tetragonal LiF (I4_1md, no. 109) was studied in r²SCAN, of the electrons alone, at long wavelengths, where its birefringence equals 0.007 and its refractive index equals 1.299. In the lab, LiF (Fm-3m) shows a refractive index of 1.38 (at 540 nm).
Within r²SCAN, of the electrons alone, at long wavelengths, monoclinic TlIn5S8 (C2/m, no. 12) is found to have a birefringence of 0.037 and a refractive index of 2.662.
Within r²SCAN, of the electrons alone, at long wavelengths, monoclinic Tl2CuNbTe4 (C2, no. 5) is found to have a birefringence of 0.156 and a refractive index of 3.303.
Within r²SCAN, of the electrons alone, at long wavelengths, orthorhombic BaAg2GeS4 (I222, no. 23) is found to have a birefringence of 0.200 and a refractive index of 2.458.
orthorhombic CuAuH2S2 (Cmme, no. 67) was studied in r²SCAN, of the electrons alone, where its birefringence equals 0.564 and its refractive index equals 2.386.
Within HSE06, of the electrons alone, at long wavelengths, rhombohedral KLuO2 (R-3m, no. 166) is found to have a birefringence of 0.121 and a refractive index of 1.800.
Within r²SCAN, of the electrons alone, triclinic LiICl4 (P-1, no. 2) is found to have a birefringence of 0.657 and a refractive index of 2.034.
Ta(TeO3)2Cl (P-1) was studied in r²SCAN, of the electrons alone, at long wavelengths, where its birefringence equals 0.254 and its refractive index equals 2.141.
Within r²SCAN, of the electrons alone, at long wavelengths, alpha-ZrNI (Pmmn, no. 59) is found to have a birefringence of 0.491 and a refractive index of 2.438.
tetragonal CsH3 (P4/mmm, no. 123) was studied in HSE06, of the electrons alone, at long wavelengths, where its birefringence equals 0.250 and its refractive index equals 1.802.
triclinic PbBrCl3 (P-1, no. 2) was studied in r²SCAN, of the electrons alone, at long wavelengths, where its birefringence equals 0.658 and its refractive index equals 2.143.
Within r²SCAN, of the electrons alone, at long wavelengths, brizziite (NaSbO3) is found to have a birefringence of 0.203 and a refractive index of 1.765. Experiment gives NaSbO3 (R-3) a size of the birefringence of 0.21 (at 589 nm, optically negative, rotary compensator) and a refractive index of 1.75 (powder, commercial grade, about 95% pure).